First-principles data

6H-Ba3SrTa2O9, neutral vacant Ba site (12-fold site), 30-atom supercell by r2SCAN meta-GGA → mean outward relaxation of the nearest neighbours around the defect 0.089 angstrom, maximum atomic displacement in the host lattice 0.198 angstrom
BaNiO3 (barium nickelate) (No. 186), Se incorporated on the Ni sublattice, substituted fraction x = 1/6 by HSE06 hybrid DFT → calculated largest spacing between adjacent energy levels near the Fermi level 2.284 eV, calculated energy of the lowest unoccupied state relative to the highest occupied state 2.284 eV, total spin moment per cell 2 μB, maximum spin magnetic moment on a single atom 1.664 μB
NiCuTe, slab model of the (001) surface, thickness: approx. 12 Å, indexing: ordered cell, substitution: Mn for outermost Cu by DFT-LDA → magnetic moment 0.71 Bohr magnetons per atom
KPb2C2O6F (No. 194) by r2SCAN+rVV10 → calculated band gap 3.70 eV [measured: band gap 3.9 eV (UV-vis absorption edge)]
D022 VAl3 (I4/mmm), Sr substituting for V, 1 in 9 by r2SCAN+SOC (remark: doubtful: it includes the strain energy of another functional's geometry) → substitution energy E_sub 4.22 eV
BaMo2F8 (Immm), (010) surface, 8.3 Å film by HSE06 hybrid DFT (remark: not the ground state) → average distance from each atom to its closest neighbor 2.105 angstrom, distance between the top and bottom atomic planes of the slab 6.745 angstrom, minimum atomic pair distance r_min 1.999 angstrom
LaPdP (11-20) surface (No. 194), 6.3 Å thick by GGA-PBEsol → electronic DOS in a window of about ±0.2 eV centered on the Fermi energy 0.191 states/eV per atom
inverse Heusler Fe2CoGe, Ti incorporated on the Ge sublattice, substituted fraction x = 1/8 by r2SCAN+rVV10 (remark: doubtful: it includes the strain energy of another functional's geometry) → substitution energy E_sub -0.46 eV
ZrPbO4 (110) surface (No. 109), 12.3 Å thick by r2SCAN meta-GGA → E_vac − E_CBM 6.37 eV
Ag2InGaSeTe3 (No. 1) by r2SCAN meta-GGA → harmonic average of the effective mass of holes over crystal directions 0.177 mₑ, VRH shear modulus G 15.84 GPa, modulus of elasticity (Hill average) 42.62 GPa, ΔE_mix vs. C2 Ag2Ga2SeTe3 and C2 Ag2In2SeTe3 1.306 meV/atom, Poisson's ratio (Hill) 0.346, speed of sound (longitudinal, polycrystalline) 3.400 km/s
BaCa3Pd (I4mm), Ni substituting for Pd, 1 in 5 by optPBE-vdW → calculated energy of the lowest unoccupied state relative to the highest occupied state 0.000 eV
Ru2ZnAl3 (110) surface (No. 123), 8.8 Å thick by HSE06 hybrid DFT (remark: doubtful: it includes the strain energy of another functional's geometry) → surface formation energy 1.78 J/m2
SnSb2Te4 (R-3m), Hf substituting for Sb, 1 in 8 by vdW-DF-C09 (remark: doubtful: it includes the strain energy of another functional's geometry) → substitution energy E_sub -1.11 eV
ZrGeO4 (zirconium germanate) (No. 88), Pt incorporated on the Zr sublattice, substituted fraction x = 1/4 by GGA-PBEsol → substitution energy E_sub 11.07 eV
NbCuSe2 (P63mc), (11-20) surface, 7.0 Å film by HSE06 hybrid DFT (remark: doubtful: it includes the strain energy of another functional's geometry) → surface formation energy 0.95 J/m2
Ti2RhSi2 (100) surface (No. 127), 9.1 Å thick by vdW-DF3-opt1 (remark: doubtful: it includes the strain energy of another functional's geometry) → surface formation energy 2.47 J/m2